Computed values

Compound	Space group	Case	Functional	Remark	Calculated smallest direct gap [eV]	experimental value
TiSnS3Se	P3m1	-	PBEsol0	doubtful: the step to a band edge, which was taken from another method's bands, may not hold here	1.465	-
zinc chloride	-	freestanding sheet	HSEsol	-	6.194	-
2H-tin disulfide	P-3m1	-	GW (G0W0 from PBE)	-	2.498	smallest direct gap = 2.88 eV (CdI2 type, single crystal, forbidden direct transitions, optical absorption)
Ge2Si	P3m1	-2% uniaxial strain along [11-20]	r2SCAN	-	0.385	-
lead(II) oxide	Cmce	-	MS2	-	1.769	PbO (P4/nmm): smallest direct gap = 2.84 eV (300 K, optical absorption)
ScInN2	R-3m	-	GW (G0W0 from PBE)	-	3.324	-
In2AuCl3	P-3m1	-	HSE06	-	1.989	-
Sn8S2Se3Te3	Pmm2	+2% biaxial strain in the (010) plane	HSE06	-	0.429	-
Cd2SSe	P3m1	-4.5% biaxial strain in the (0001) plane	GW (G0W0 from PBE)	-	1.289	-
germanium nitride	I-43d	-	PBEsol	-	1.907	-
NaSnN	P63mc	-	HSE06	-	2.230	-
antifluorite Mg2Sn	Fm-3m	at 2 GPa	r2SCAN0	-	3.277	Mg2Sn (Fm-3m) at ambient pressure: smallest direct gap = 1.2 eV